{"compound": "Ba1 O6 Sr1 Ti1 Zr1", "space_group": "Pmm2, orthorhombic", "method": "rigid-ion Morse (force field)", "remark": "doubtful: the cell and its end members may not have kept one structure", "formation energy referenced to the P4mm phases of Ba2ZrTiO6 and Sr2ZrTiO6 [meV per atom]": 1.152}
{"compound": "Mo1 Te4 W1", "space_group": "C2/m, monoclinic", "system": "substitutional In on the Mo site (InMo), site fraction 1/4", "method": "r²SCAN+rVV10", "computed electronic gap between occupied and empty levels [eV]": 0.000}
{"compound": "Ba3 N8 Si4 Sr1", "space_group": "Cm, monoclinic", "method": "revPBE+D3(BJ)", "electron effective mass m* [m_0]": 1.03}
{"compound": "Al2NP", "space_group": "P3m1", "system": "Hg substituting for Al (3-fold site), 1 in 18", "method": "DFT (PBE)", "unit-cell edge length a [Å]": 3.491, "lattice constant c [Å]": 5.883, "average of the 3 shortest interatomic distances from the doping site [Å]": 2.481, "per-atom volume change ΔV/V_0 [%]": 1.819}
{"compound": "Pt1 S4 Sn1", "space_group": "C2/m, monoclinic", "method": "PET-MAD-S 1.6+D3(BJ) (machine-learned potential)", "softest optical mode frequency at q = 0 (negative if unstable) [cm-1]": 30.88}
{"compound": "C1 Hf1 N2 Ti2", "space_group": "P3m1, trigonal", "system": "neutral Hf vacancy defect (VHf), supercell size: 24 atoms, reference: pure elements", "method": "DFT (PBEsol)", "defect formation enthalpy ΔH_f [eV]": 5.49}
{"compound": "MgO", "space_group": "Fm-3m", "system": "(001) surface, 6.3 Å film", "method": "DFT (PBEsol)", "mean nearest-neighbour distance [Å]": 2.099, "film thickness measured between the outermost atomic centers [Å]": 4.269, "minimum nearest-neighbour distance [Å]": 2.089}
{"compound": "B2 TiRu", "space_group": "Pm-3m", "system": "(110) surface, 8.7 Å film", "method": "DFT (r2SCAN)", "electronic density of states near the Fermi level (within about 0.2 eV) [states/eV per atom]": 0.651}
{"compound": "Tl2NiSnTe4", "space_group": "I-42m", "system": "(100) surface, 4.2 Å film", "method": "DFT (PBEsol)", "remark": "doubtful", "spin polarisation of the electronic states near the Fermi level [%]": -57.09}
{"compound": "indium(III) nitride (InN)", "system": "(110)-oriented slab, thickness ≈ 11 Å, B substituted for the outermost In", "method": "PBE0@PBE", "computed minimum direct band gap [eV]": 1.600}
{"compound": "mercuric telluride (HgTe)", "space_group": "F-43m, cubic", "system": "(110) surface plane, 6.9-Å-thick slab", "method": "DFT (LDA)", "EA [eV]": 4.46, "experimental value": "HgTe (F-43m): electron affinity = 5.5 eV"}
{"compound": "CuPt-type InAlP2 (11-20)", "system": "6.0-Å-thick slab", "method": "PBE0@PBE", "EA [eV]": 4.36}
{"compound": "Hf1 O5 W1", "space_group": "C2, monoclinic", "system": "neutral O vacancy defect (VO) (next to 2 W), supercell size: 28 atoms, reference: pure elements", "method": "DFT (PBEsol)", "remark": "doubtful: the cell isn't fully relaxed", "defect formation enthalpy ΔH_f [eV]": 5.93}
{"compound": "K4 P3", "space_group": "Cmcm, orthorhombic", "method": "PBE+D3(BJ)", "heat of formation [eV per atom]": -0.45}
{"compound": "orthorhombic GeS", "space_group": "Pnma", "system": "sheet, 2 layers", "method": "DFT (LDA)", "EA [eV]": 3.62, "experimental value": "GeS (Pnma): electron affinity = 4.11 eV (photoemission ionisation energy minus band gap)"}
{"compound": "GeTiO4", "space_group": "P-421m", "system": "(100) surface, 9.1 Å film", "method": "DFT (r2SCAN)", "surface energy per unit area [J/m^2]": 1.01}
{"compound": "Lu1 Na1 O2 (001)", "space_group": "I4_1/amd, tetragonal", "system": "7.5-Å-thick slab", "method": "PW91", "E_vac − E_VBM [eV]": 4.31}
{"compound": "Ge1 Si2", "space_group": "P3m1, trigonal", "system": "neutral Si vacancy defect (VSi) (site 8 of 8), 36-atom supercell, Ge-rich conditions", "method": "DFT (PBE)", "remark": "doubtful: it includes the strain energy of another functional's geometry", "defect formation enthalpy ΔH_f [eV]": 2.99}
{"compound": "Hf1 Si4 Ti1 (110)", "space_group": "F222, orthorhombic", "system": "6.4-Å-thick slab", "method": "DFT (PBE)", "mean nearest-neighbour distance [Å]": 2.488, "film thickness measured between the outermost atomic centers [Å]": 5.737, "minimum nearest-neighbour distance [Å]": 2.401}
{"compound": "Ir1 O4 Rh1 (100)", "space_group": "Cmmm, orthorhombic", "system": "9.6-Å-thick slab", "method": "DFT (PBE)", "work function φ [eV]": 6.30}
{"compound": "Na1 Sb1 Se1 Te1 (11-20)", "space_group": "R3m, rhombohedral", "system": "6.3-Å-thick slab", "method": "MACE-MPA-0 (machine-learned potential)", "surface energy per unit area [J/m^2]": 0.38}
{"compound": "HfSiO4", "space_group": "I41/amd", "method": "DFT (PBE)", "volume [Å^3/atom]": 11.1, "experimental value": "volume = 10.73 Å³/atom (diffraction)"}
{"compound": "marcasite FeTe2", "space_group": "Pnnm", "system": "(001) surface, 9.6 Å film", "method": "DFT (PBE)", "remark": "doubtful: it includes the strain energy of another functional's geometry", "surface energy per unit area [J/m^2]": 1.21}
{"compound": "IrCuAl4", "space_group": "I422", "system": "(100) surface, 12.1 Å film", "method": "DFT (PBE)", "mean nearest-neighbour distance [Å]": 2.509, "film thickness measured between the outermost atomic centers [Å]": 10.89, "minimum nearest-neighbour distance [Å]": 2.449}